hexagonal La2MoN2O2 in P-6m2, pressure: 5 GPa
functional: GGA-PBEsol
volume: 14 A^3/atom

BaPbZr2O6 in Amm2
functional: GGA-PBEsol
volume: 15 A^3/atom

trigonal MgHg3S2Se2 in P3m1
functional: PET-OMAD-S (machine-learned potential)
remark: without LO-TO splitting
highest optical phonon frequency at Γ: 291 cm-1

rhombohedral Cd5Zn2SSe6 in R3m, under biaxial strain of +1.5% in the (10-10) plane
functional: MACE-MPA-0 (machine-learned potential)
strain energy: 2.670 meV atom⁻¹
mean in-plane stress σ∥ (positive = tensile): 1.029 GPa

Mo6SbS8 in R-3
functional: PET-OMAD-S (machine-learned potential)
enthalpy of formation: -0.7 eV atom⁻¹

Mn3SnC in Pm-3m, -1.2% biaxial strain in the (111) plane
functional: GGA-PBEsol
electronic density of states near the Fermi level (within about 0.2 eV): 0.734 states/eV per atom
spin polarization ratio near the Fermi energy: -39.79 %
highest spin moment of any atom: 1.034 Bohr magnetons
strain energy: 4.519 meV atom⁻¹
mean in-plane stress σ∥ (positive = tensile): -5.373 GPa
lab value: unstrained Mn3SnC (cubic antiperovskite, Pm-3m): ordered moment 2.4 μB (powder, for Mn, neutron diffraction)

orthorhombic TaNb3C2N2 in Pmm2, (001) plane strained biaxially by +1.5%, remaining dimensions unchanged
functional: PET-OMAD-S (machine-learned potential)
strain energy: 10.82 meV atom⁻¹
mean in-plane stress σ∥ (positive = tensile): 10.20 GPa

Na2MgSn in P63/mmc, +3% biaxial strain in the (0001) plane
functional: GGA-PBEsol
remark: without LO-TO splitting
highest optical phonon frequency at Γ: 197 cm-1

orthorhombic WCrO6 in Cmm2, sheared by +1.8% between the [010] and [001] axes
functional: GGA-PBE
strain energy: 0.617 meV atom⁻¹
shear stress τ: 0.817 GPa

ordered HfSe0.75S1.25, two-dimensional structure, -1.2% in-plane biaxial strain
functional: GGA-PBEsol
strain energy: 4.029 meV atom⁻¹
mean in-plane stress (σxx + σyy)/2 (negative in compression): -1.200 N/m

hexagonal manganese diboride (MnB2) in P6/mmm, under biaxial strain of -3.6% in the (11-20) plane
functional: GGA-PBE
remark: not the ground state
unit-cell parameter a: 2.917 Å
unit-cell parameter c: 2.827 Å
density: 5.945 g/cm^3
average nearest-neighbor distance ⟨dNN⟩: 1.844 Å
minimum first-shell coordination distance d_min of Mn: 2.173 Å
longest Mn bond length in the first coordination shell: 2.238 Å
lab value: unstrained MnB2 (P6/mmm): a = 3.009, c = 3.039 Å, density 5.3 g/cm³

cubic LiNiGa2 in Fm-3m
functional: LDA
enthalpy of formation: -0.5 eV atom⁻¹

trigonal Al5InAs6 in P31m
functional: r²SCAN
volume: 24 A^3/atom

TaNb7C8 in P2/m
functional: LDA
electronic density of states near the Fermi level (within about 0.4 eV): 0.355 states/eV per atom

orthorhombic ordered MoSe0.5Te1.5 in Imm2
functional: optB86b-vdW
remark: doubtful: it includes the strain energy of another functional's geometry
enthalpy of formation: -0.3 eV atom⁻¹

CdCrSe2 in R3m, +2% uniaxial strain along [11-20], other dimensions held
functional: GGA-PBEsol
theoretical band gap Eg: 0.0 eV